[PBE linear response, mean field] MoCl3 in P63/mcm, transition: Néel: linear-response MFA antiferromagnetic transition temperature T_N = 516 K
[r²SCANh] orthorhombic ScAl2P3 in Cmc21, orthorhombic: formation energy = -0.88 eV atom⁻¹
[PBE force theorem, Monte Carlo] trigonal TiTaMoO6 in P-31m, trigonal, transition: Néel: Néel temperature T_N from force-theorem exchange parameters = 335 K
[r²SCAN+U] monoclinic Ac2NiTcO6 in P21/c, monoclinic: largest local moment = 1.64 μ_B, saturation magnetic polarisation Js = 0.00 T, energetic preference for ferromagnetism over the lowest-lying alternative ordering = -119 meV per magnetic atom
[HSE06 hybrid DFT] monoclinic TeOF2 in P21, monoclinic: calculated energy band gap = 5.70 eV
[r²SCAN+rVV10] tetragonal Cs2NaAuF6 in P4/mmm, tetragonal: V/N = 17.8 A^3/atom
[r2SCAN meta-GGA] rhombohedral Sr3LaP3 in R3c, rhombohedral: density ρ = 4.17 g/cm3, energy relative to competing phases = -30 meV per atom, cohesive energy = 4.23 eV atom⁻¹
[r²SCAN+rVV10] tetragonal NaCuTe in P4/nmm, tetragonal: V/N = 22.1 A^3/atom [measured: volume 22.73 Å³/atom (diffraction)]
[r²SCAN+rVV10] Sn2VWO6 in P1: rigidity modulus = 34 GPa, E-modulus = 81 GPa
[r2SCAN meta-GGA] hexagonal Hf2BeB3 in P63/mmc, hexagonal: net spin moment = 0.00 μ_B/atom
[the RPA on formation and cohesion (on PBEsol's orbitals)] tetragonal Li2AgSn2 in I41/amd, tetragonal (remark: from white Sn): RPA energy of formation ΔEf = -0.34 eV atom⁻¹
[r2SCAN meta-GGA] Ni20Be3B6 in Fm-3m: net spin moment = 0.00 μ_B/atom
[vdW-DF-cx] tetragonal copper niobium selenide (Cu3NbSe4) in P-42m, tetragonal: calculated energy band gap = 0.70 eV [measured: Cu3NbSe4 (P-43m): band gap 2.13 eV (optical)]
[DFT (PBE)] W6RhSn in Pm-3: net spin moment = 0.00 μ_B/atom
[DD-RSH-CAM with spin-orbit coupling] hexagonal gallium monosulfide: calculated energy band gap = 2.69 eV [measured: band gap 2.53 eV (beta polytype, hexagonal, 300 K, photomodulated reflectance)]
[r²SCAN+U+rVV10] rhombohedral manganous bromide (MnBr2) in R-3m, rhombohedral: V/N = 26.9 A^3/atom